First-principles data

Calculations on TiAuGa (space group F-43m) (on the lattice of HfAuGa) with GW (G0W0 from r2SCAN) yield a calculated smallest direct gap of 1.398 eV.

Experiment gives GaP (P63mc) a band gap of 2.19 eV (nanostructure, film, 10 K, photoluminescence excitation). Calculations on wurtzite GaP (space group P63mc) (+0.8% uniaxial strain along [11-20]) with DFT-HSE06 yield a calculated smallest direct gap of 2.119 eV.

Experiment gives Al2O3 (α, R-3c) a band gap of 8.8 eV (300 K). With r2SCAN0, we obtain for Al2O3 (space group P6_3/mmc) a calculated smallest direct gap of 7.480 eV.

Calculations on Sc3K3Se2STe3 (space group Cm) (+0.8% uniaxial strain along [100]) with DFT-HSE06 yield a calculated smallest direct gap of 2.335 eV.

With revPBE0, we obtain for In2SbBi (space group I-42d) (remark: doubtful: the k-mesh, or the interpolation on it, may be too coarse) a calculated smallest direct gap of 0.465 eV.

Calculations on Al2LaYO6 (space group R-3) with r2SCAN+rVV10 yield a calculated smallest direct gap of 4.482 eV.

With DFT-HSE06, we obtain for Al2Ga4Sb3As3 (space group P-4m2) a calculated smallest direct gap of 0.925 eV.

With DFT-HSE06, we obtain for Ga4NP2As (space group P-4m2) a calculated smallest direct gap of 1.104 eV.